Pd3Sb2 (space group Ibam) by BEEF-vdW (remark: doubtful: it includes the strain energy of another functional's geometry) -> energy of formation -0.39 eV per atom
Mg2V2O7 (space group P-1), +1% uniaxial strain along [010] by HISS -> volume 12.0 Å³ per atom [measured: unstrained Mg2V2O7 (P-1): volume = 12.13 Å³/atom (diffraction)]
InTlBr6 (space group R-3, rhombohedral) by PBEsol -> volume 29.8 Å³ per atom
AlGaSnBi2 (space group P42/mmc, tetragonal) by PBEsol (remark: doubtful) -> energy relative to the P4/nmm order -9.769 meV/atom
Mg3Y3ZnSi2 (space group P-62m, hexagonal) by r2SCAN -> volume 21.5 Å³ per atom
PdCuSbSeS (space group Cmc21, orthorhombic) by BEEF-vdW -> density of states within about 0.2 eV of the Fermi level 0.492 states/eV per atom
Mn16SnGe (space group C2/m, monoclinic) by PBEsol -> volume 11.1 Å³ per atom
Ru5Ir (space group Amm2, orthorhombic), on the lattice of Fe5Ir by HSE06 -> computed band gap 0.00 eV
IrMn3Ag2 (space group Pm) by r2SCAN -> volume 15.6 Å³ per atom
Ag2InSbSe4 (space group Fmm2, orthorhombic) by r2SCAN -> energy relative to the I-4 order -20.52 meV/atom
HfSi3C4 (space group Amm2, orthorhombic), Imm2 order with 42% unlike pairs by GFN1-xTB (tight binding) -> computed band gap 1.24 eV
PtGe2 (space group Pnnm, orthorhombic) by TPSS -> density of states within about 0.2 eV of the Fermi level 0.358 states/eV per atom